Simulation summary

Formula & Symmetry & System & Functional & Remark & Cell volume per atom [Å³ per atom] & observed \\
\hline
Ga$_2$B$_4$As$_3$Bi$_3$ & P3m1, #156 & - & DFT (PBEsol) & - & 20 & - \\
Co$_4$Ni$_2$AlIn$_5$ & I4/mmm, #139 & - & DFT (LDA) & - & 14 & - \\
VTaNbC$_3$ & P$\bar{3}$m1, #164 & - & PET-OMat-S (machine-learned potential) & - & 11 & - \\
Ga$_3$B$_4$P$_7$ & I$\bar{4}$m2, #119 & 6 GPa & DFT (LDA) & - & 14 & - \\
Pb$_2$Cd$_2$S$_3$Te & Pm, #6 & - & DFT (r2SCAN) & - & 30 & - \\
InP & I4/m & at 2 GPa & DFT (PBEsol) & - & 20 & InP (F-43m) at ambient pressure: volume = 25.03 Å³/atom (diffraction) \\
trigonal RbLaS2 (rubidium lanthanum sulfide) & P-3m1, #164 & - & DFT (r2SCAN) & - & 31 & RbLaS2 (R-3m): volume = 30.54 Å³/atom (293 K, diffraction) \\
NbSn2PtSe8 & P2/m & - & DFT (LDA) & doubtful: it relaxed to a cell whose proportions differ from the given one's by over 8% & 23 & - \\
Ir2ZnGe & Fm-3m & - & DFT (PBEsol) & - & 14 & - \\
Ba$_3$Mg$_3$AsP$_2$H$_3$ & R3, #146 & - & hybrid DFT (HSE06) & - & 22 & - \\
H8N2IBr & P4mm & - & HSE06+D3 & - & 13 & - \\
Cs$_2$TiSe$_3$ & Cmcm, #63 & under biaxial strain of -2% in the (010) plane & PET-MAD-S 1.6 (machine-learned potential) & - & 34 & - \\
zinc-blende CdS & F-43m & +0.8% uniaxial strain along [111] & PET-OMat-S (machine-learned potential) & - & 26 & unstrained CdS (F-43m): volume = 24.81 Å³/atom (diffraction) \\
Ba$_2$ScBiO$_6$ & R$\bar{3}$, #148 & under biaxial strain of +1% in the (0001) plane & DFT (r2SCAN) & - & 15 & - \\
Fr$_2$K$_2$OCl$_2$ & I4/mmm, #139 & - & optPBE-vdW & - & 35 & - \\
Ti$_3$Si$_4$C$_7$ & R3m, #160 & - & SevenNet-0 (machine-learned potential) & - & 12 & - \\
MgNiAgIn & F$\bar{4}$3m, #216 & - & AM05 & - & 16 & - \\
MgY$_3$C & Pm$\bar{3}$m, #221 & - & PET-OMAD-S (machine-learned potential) & - & 24 & - \\
magnesium orthosilicate (Mg$_2$SiO$_4$) & I$\bar{4}$2d, #122 & 1.5 GPa & r2SCAN+D3(BJ)-ATM & - & 11 & Mg2SiO4 (Pnma) at ambient pressure: volume = 10.34 Å³/atom (diffraction) \\
B$_3$PAsSb & P3m1, #156 & -1.6% uniaxial strain parallel to [0001] & DFT (PBEsol) & - & 14 & - \\
WGe & P4/nmm, #129 & - & WC & - & 15 & - \\
Ga$_3$AlN$_4$ & Amm2, #38 & +3% uniaxial strain parallel to [001] & DFT (r2SCAN) & - & 11 & - \\
calcium thioaluminate (CaAl$_2$S$_4$) & R$\bar{3}$m, #166 & - & HSE06+D3 & - & 22 & - \\
Cd2HgSTe2 & Imm2 & - & DFT (LDA) & - & 30 & - \\
orthorhombic mercuric oxide & - & under biaxial strain of +2% in the (001) plane & r2SCAN+D3(BJ) & - & 17 & unstrained HgO (Pnma): volume = 16.07 Å³/atom (diffraction) \\
Cu$_3$Al & I4/mmm, #139 & - & DFT (PBEsol) & - & 12 & - \\
CuLuSe$_2$ & P3m1, #156 & - & DFT (PBEsol) & - & 25 & - \\
ScTiFe$_4$ & F$\bar{4}$3m, #216 & - & MS1 & doubtful & 14 & - \\
WS$_2$O & P6/mmm, #191 & - & hybrid DFT (HSE06) & - & 22 & - \\
Pd$_3$Ag & C2/m, #12 & - & PET-OMAD-S (machine-learned potential) & - & 15 & - \\
Sb$_8$Te$_{11}$S & Pm, #6 & - & rVV10 & - & 34 & - \\
barium azide (BaN$_6$) & Fddd, #70 & - & hybrid DFT (HSE06) & - & 18 & - \\